I6 Mg1 U1 (#15) | r2SCAN+rVV10 | ΔH_f -1.12 eV/atom
Cl8 Cs1 Fe2 Tl1 (#12) | r2SCAN+U+rVV10 | avg. Bader vol. (Cs) 38.6 Å³ | avg. Bader vol. (Tl) 32.6 Å³ | avg. Bader vol. (Fe) 11.2 Å³ | avg. Bader vol. (Cl) 33.3 Å³
InTe (P-6m2) | r2SCAN+rVV10 | bulk modulus B_0 23 GPa [experiment: InTe (I4/mcm): bulk modulus 28.7 GPa (high-pressure diffraction)]
CoFeF4 (P21/c) | r2SCAN+U | largest sphere-integrated spin magnetisation 3.45 Bohr magnetons | avg. spin splitting (VBM − 1 eV to VBM) 0.006 eV | average spin splitting within 1 eV above the conduction band minimum 0.006 eV | energy of the most stable non-altermagnetic spin configuration with respect to the most stable altermagnetic one 3.4 meV per magnetic atom
Ba2 F2 S2 Zn1 (#115) | DFT-r2SCAN | hole effective mass m_h* in the (001) plane 1.3 m0
Au2 Ge7 Ni4 (#12) | DFT-r2SCAN | density of states at the Fermi level with spin-orbit coupling 0.29 per eV per atom
Ba1 Bi1 Cu2 Sb1 (#129) | r2SCAN+rVV10 | plasma energy 4.48 eV | RMS Fermi velocity 7.78 ×10⁵ m/s | ρλ 20.9 ×10⁻¹⁶ Ω m² | lowest plasma frequency ω_p 2.22 eV | largest principal plasma frequency 5.26 eV | ρ × λ (best axis) 15.7 ×10⁻¹⁶ Ω m²
Ba3 Mn3 N5 (#2) | DFT-r2SCAN | spacing between the uppermost valence band and the next one of like spin 0.01 eV
Al2 Fe5 (#166) | DFT-r2SCAN | spontaneous magnetization 1.66 T | spin polarization at the Fermi level -53 %
Al1 La1 (#63) | DFT-r2SCAN | ε′(633 nm) -3.3 | imaginary dielectric function ε_2(633 nm) 26
ScZr2Zn5 (I4/mmm) | DFT-r2SCAN | colour parameter L* 77 | a* (CIELAB colour) -4 | colour coordinate b* 0.00 | C* value in CIELAB color space 4
BaAgCmSe3 (#63) | r2SCAN+rVV10 shifted to the HSE06 gap | calculated absorption onset relative to the band gap 0.47 eV | photon energy hν at the 10 per micron onset of direct absorption 3.13 eV | absorption coefficient at 589 nm from direct transitions 0.00 per μm | ideal solar cell efficiency for a 0.5 μm thick absorber with direct absorption only 8.5 %
Ca1 Ge2 Mg1 Rh1 (#119) | DFT-r2SCAN (remark: metallic, and in good metals electrons carry most of the heat) | bulk/shear modulus ratio 2.12 | longitudinal sound velocity v_L 5.02 km s⁻¹ | transverse sound velocity 2.70 km s⁻¹ | mean sound velocity v_m 3.02 km s⁻¹ | characteristic Debye temperature Θ 336 K | κ_min 0.81 W/m-K
H1 Po1 Y1 (#187) | DFT-r2SCAN | electron effective mass for density of states calculations 1.3 m0 | effective density of states in the conduction band at 300 K 3.7e+19 cm^-3 | energy separation between the two lowest conduction bands 0.00 eV | hole mass 0.28 m0 | density of states effective mass of holes 0.32 m0 | 300 K effective density of valence-band states N_V 4.6e+18 cm^-3
La3Zr2TaN6 (C2/m) | DFT-r2SCAN | elastic modulus c44 135 GPa | elastic modulus c55 135 GPa | elastic modulus c66 131 GPa | elastic modulus c15 -12.2 GPa | elastic modulus c25 12.3 GPa | elastic modulus c35 0.5 GPa
In2 Ir1 Pd1 (#225) | DFT-r2SCAN | orbital-resolved DOS at E_F for Ir 5d (eV⁻¹ per Ir atom) 0.78 | orbital-resolved DOS at E_F for Pd 4d (eV⁻¹ per Pd atom) 0.32 | orbital-resolved DOS at E_F for In 5s (eV⁻¹ per In atom) 0.047 | orbital-resolved DOS at E_F for In 5p (eV⁻¹ per In atom) 0.27